Computed values

α-AlF₃ [R3̄c, no. 167] was studied in DFT (PBE), where its calculated smallest direct gap equals 7.933 eV. As measured, it has a band gap of 11.0 eV (approximate value). Within rev-vdW-DF2, TiMoS₄ [P6̄m2, no. 187] (+1.5% uniaxial strain along [1-100]) (remark: doubtful: the average over energy may be far from the value at the Fermi level itself, and can even change the other way) is found to have a density of states within about 0.2 eV of the Fermi level of 0.212 states/eV per atom. gray selenium (Se) (-2% biaxial strain in the (0001) plane) was studied in DFT-LDA, where its volume equals 22.2 Å³/atom. In experiments on unstrained Se (P3121), the volume is 26.10 Å³/atom (diffraction). Within optB88-vdW, SiSSe [P3m1, no. 156] is found to have a bulk modulus of 43 GPa. Within PBE0@PBE, a sheet of BiSbSeTe2 (remark: doubtful: the step to a band edge, which was taken from another method's bands, may not hold here) is found to have an ionization energy of 5.65 eV. TaAs [I4₁md, no. 109] (+1% biaxial strain in the (001) plane, other dimensions held) was studied in DFT (PBE), where its energy relative to the unstrained cell equals 4.650 meV/atom and its mean in-plane stress, positive in tension equals 4.128 GPa. Within revTPSS, 2H-SiC [P6₃mc, no. 186] is found to have a hole mass (harmonic mean over directions) of 0.712 m_e. Experimentally, SiC (6H, P63mc) has a hole mass of 1 m_e. ScTaFe₄ [P6₃mc, no. 186] was studied in PET-OMat-S (machine-learned potential), where its bulk modulus equals 100 GPa. Within PW91, LaYF₆ [P2/m, no. 10] is found to have a formation energy of -4.12 eV/atom. Within DFT (PBEsol), Co₅PdNi₄ [P3m1, no. 156] is found to have a density of states within about 0.2 eV of the Fermi level of 1.037 states/eV per atom, a spin polarisation near the Fermi level of -68.28 % and a largest spin moment on one atom of 1.751 μB. Rb₂Ni₃GeF₁₂ [R3̄m, no. 166] was studied in r2SCAN meta-GGA, where its net magnetic moment equals 0.11 μB/atom. Within DFT (PBE), LiLu4AlTe8 [F-43m] (remark: doubtful: it includes the strain energy of another functional's geometry) is found to have a formation energy of -1.11 eV/atom. Within r2SCAN meta-GGA, SnGe₄Si [P3m1, no. 156] is found to have a volume of 24.2 Å³/atom. ordered Cd₀.₂Hg₀.₄Zn₀.₄Te [Imm2, no. 44] (+2.25% uniaxial strain along [100], other dimensions held) was studied in r2SCANh, where its calculated band gap equals 0.95 eV. Within DFT (PBEsol), ordered Cd₀.₂Zn₀.₈S₀.₈Te₀.₁Se₀.₁ [Pm, no. 6] (-1.5% uniaxial strain along [100]) is found to have a longest distance from S to its first shell of neighbours of 2.517 Å and a mean transverse strain of 0.456 %. A sheet of NiTiO2Br2 was studied in HSEsol, where its net magnetic moment equals 0.33 μB/atom.